Nb2TiVO8 (Cm) by r²SCAN → atomic volume 12.7 Å^3/atom
VTaNb2N4 (P3m1) by PET-MAD-S 1.6 (machine-learned potential) → bulk modulus B 282 GPa
SrZnSn2O6 (P4/mmm) by GGA-PBE → D_calc 6.013 g/cm^3, average distance from each atom to its closest neighbor 2.190 Å, a-axis lattice constant 4.069 Å, c 8.112 Å, mean bond length between the Zn site and its 12 nearest neighbours 2.855 Å
CaGeF4 (P4/nmm) by DFT-LDA → calculated minimum direct energy gap 4.076 eV
Ge2Sb2S5, 2D form by WC → calculated minimum direct energy gap 0.691 eV
TiPtSi (F-43m), (001) in-plane biaxial strain of -0.8% by PBE0 → calculated band gap 2.32 eV
Zn2HfSnO6 (P21/c) by r²SCAN → calculated band gap 3.15 eV
low cristobalite (SiO2) by rigid-ion Morse (force field) → atomic volume 13.3 Å^3/atom [expt.: volume 14.40 Å³/atom (338 K, diffraction)]
Zn2NBr (Pnma), (100) in-plane biaxial strain of -1.2% by GGA-PBE → maximum first-shell bond length around nitrogen 1.951 Å, strain component in the direction normal to (100) 0.959 %
Sn2Si3Ge5 (I-4m2), (001) in-plane biaxial strain of -1.2% by vdW-DF → calculated band gap 0.00 eV
In5Ga3O12 (P1), (001) in-plane biaxial strain of -1% by PET-OMAD-S (machine-learned potential) → atomic volume 11.0 Å^3/atom
CaPbZrTiO6 (P4mm) by MACE-MPA-0 (machine-learned potential) (remark: without LO-TO splitting) → highest-frequency Γ mode without LO–TO splitting 851 cm-1
LuAlO3 (R3c), +0.8% biaxial strain in the (0001) plane by GGA-PBEsol → lowest optical phonon frequency at Γ (imaginary shown as negative) 99.37 cm-1, one-third of the trace of the high-frequency dielectric tensor 4.198, n_avg (long-wavelength limit, mean over directions) 2.049, birefringence Δn (n_e − n_o) -0.045 [expt.: unstrained LuAlO3 (Pnma): refractive index 1.94 (single crystal, at 365 nm, Ce-activated)]
KGaF4 (I-4m2) by GGA-PBEsol → elastic tensor component C13 15.02 GPa, elastic tensor component C33 32.86 GPa, elastic tensor component C44 13.72 GPa
C (Fd-3m) by DFT-LDA (remark: without LO-TO splitting) → highest-frequency Γ mode without LO–TO splitting 1340 cm-1 [expt.: highest zone-centre phonon 1332 cm⁻¹ (diamond, single crystal, Raman)]
β-Mn2V2O7 (C2/m), +3% biaxial strain in (100), no Poisson relaxation by GGA-PBE → largest atomic spin magnetic moment 4.323 μ_B, strain energy 15.82 meV/atom, average in-plane stress (σ_xx + σ_yy)/2 (tensile > 0) 6.537 GPa [expt.: unstrained Mn2V2O7 (alpha, triclinic, P-1): ordered moment 5.19 μB (single crystal, for Mn, 4 K, single-crystal neutron diffraction refinement)]
Ca2Sc2CAs2 (P-6m2), uniaxial ε_[0001] = +3.6%, ε_⊥ = 0 by PET-MAD-S 1.6 (machine-learned potential) → lowest optical phonon frequency at Γ (imaginary shown as negative) 67.90 cm-1
As2TaNbO8 (Pm) by SevenNet-0 (machine-learned potential) → atomic volume 14.0 Å^3/atom
wurtzite HgTe, initial structure: wurtzite by MACE-MPA-0 (machine-learned potential) → elastic tensor component C44 11.32 GPa, Poisson's ratio (Voigt–Reuss–Hill average) 0.333, aggregate compressional wave velocity V_P 2.678 km/s, aggregate shear-wave velocity V_S 1.340 km/s, Debye characteristic temperature from elastic data 134.2 K [expt.: HgTe (F-43m): Poisson's ratio 0.35 (290 K, Hill average from single-crystal stiffnesses), longitudinal speed of sound 2.76 km/s (298 K); HgTe (zincblende, F-43m): Debye temperature 148 K (calorimetric, low-temperature limit)]
SnGeSe4, sheet by LAK → VBM depth below vacuum 6.05 eV
Co (Im-3m) by GGA-PBEsol → atomic volume 10.5 Å^3/atom [expt.: Co (Fm-3m): volume 11.17 Å³/atom (diffraction)]
In2Ga2P2SbAs (Cm) by GGA-PBEsol → calculated band gap 0.00 eV
TaNbCN (P3m1), +1% biaxial strain in the (0001) plane, other dimensions held by DFT-LDA → N(E) within ~0.2 eV of E_F 0.428 states/eV per atom, mean Fermi speed 4.466 10⁵ m/s
Mg3Cu5 (C222), +1% uniaxial deformation along [001] by GGA-PBEsol → maximum first-shell bond length around magnesium 2.801 Å, average Poisson strain -0.339 %
SnO2 (P6_422) by r²SCAN → D_calc 3.651 g/cm^3, average distance from each atom to its closest neighbor 1.928 Å, a-axis lattice constant 5.998 Å, c 6.598 Å, mean bond length between the Sn site and its 4 nearest neighbours 1.928 Å [expt.: SnO2 (cassiterite, P42/mnm): density 7 g/cm³ (synthetic)]
HfVTiO6 (P3m1) by r²SCAN → total magnetic moment per atom 0.11 μB/atom
AlBiO3 (Pm-3m), same cell size and shape as TiBiO3 by HSE → calculated minimum direct energy gap 2.917 eV
GaAlAs2 (Ima2) by GFN1-xTB (tight binding) → atomic volume 22.8 Å^3/atom
Al2TeSe (P-6m2) by r2SCAN+D4 → conduction-band effective mass 0.48 m0
CuPt-ordered Ga2PAs by GFN1-xTB (tight binding) → bulk modulus B 63 GPa
PtPdNi2Ge4 (Pm), (001) in-plane biaxial strain of -1% by SevenNet-l3i5 (machine-learned potential) → atomic volume 15.1 Å^3/atom
Li2ZnSnS4 (I-42m), +1.5% uniaxial strain along [100] by GGA-PBE → atomic volume 21.7 Å^3/atom